1. LaZnSi in I4$_1$md: DFT-PBEsol atomic volume 21.7 Å³/atom
2. EuAgSeF in P4/nmm: DFT-PBEsol atomic volume 18.8 Å³/atom [expt.: volume 19.89 Å³/atom (293 K, diffraction)]
3. ScFe$_4$As$_2$ in P4$_2$/mnm: DFT-PBEsol atomic volume 12.8 Å³/atom
4. PtAuAg$_2$ in R$\bar{3}$m: DFT-r2SCAN atomic volume 16.7 Å³/atom
5. Co$_4$Ni$_2$Al$_9$ in R3: MEAM (force field) atomic volume 13.8 Å³/atom
6. Sr2Sc2O5 in C2/m: DFT-HSE06 atomic volume 14.8 Å³/atom
7. GeS in Cmcm: HSE06+D3(BJ) atomic volume 23.1 Å³/atom [expt.: GeS (Pnma): volume 20.54 Å³/atom (diffraction)]
8. Ga2Al2PSb2As in Pmm2: GAM atomic volume 26.6 Å³/atom
9. TiZrO in P3m1: BEEF-vdW atomic volume 14.4 Å³/atom
10. Cs$_2$Mg$_2$Zn$_6$As$_5$P in Fmm2: DFT-PBEsol atomic volume 23.0 Å³/atom
11. HfNbTi2O8 in Cmmm: SevenNet-l3i5 (machine-learned potential) atomic volume 11.6 Å³/atom
12. In4Al2AsSb5 in C2: DFT-r2SCAN atomic volume 31.9 Å³/atom
13. MoRuNiSi3 in R3m: DFT-r2SCAN atomic volume 14.6 Å³/atom
14. Cs$_4$CrS$_4$ in I$\bar{4}$2m: DFT-r2SCAN atomic volume 37.0 Å³/atom
15. Zr2TaSe6 in R-3: rVV10 atomic volume 24.8 Å³/atom
16. Ni$_2$AuCuSn$_4$ in P$\bar{3}$m1: DFT-PBEsol atomic volume 18.3 Å³/atom
17. Hf2Ti2Ni4SiGe3 in Cm: DFT-HSE06 atomic volume 15.3 Å³/atom
18. Pt$_2$Te$_3$ in C2/m: PET-OMat-S (machine-learned potential) atomic volume 25.2 Å³/atom [expt.: Pt2Te3 (R-3m): volume 23.54 Å³/atom (diffraction)]
19. double perovskite Ca$_2$ScOsO$_6$: MACE-MPA-0+D3(BJ) (machine-learned potential) (remark: not the ground state) atomic volume 12.0 Å³/atom
20. NiOsAl$_4$B$_4$ in P4/m: DFT-PBEsol atomic volume 10.1 Å³/atom
21. Y6PbGe3Si4 in P1: DFT-r2SCAN atomic volume 22.2 Å³/atom
22. SrCa2Ir in Cmcm: DFT-PBEsol atomic volume 29.7 Å³/atom
23. Sr4Cu2Al3 in C2/m: DFT-PBEsol atomic volume 27.2 Å³/atom
24. YNpSb$_2$ in P4/mmm: DFT-PBEsol atomic volume 28.5 Å³/atom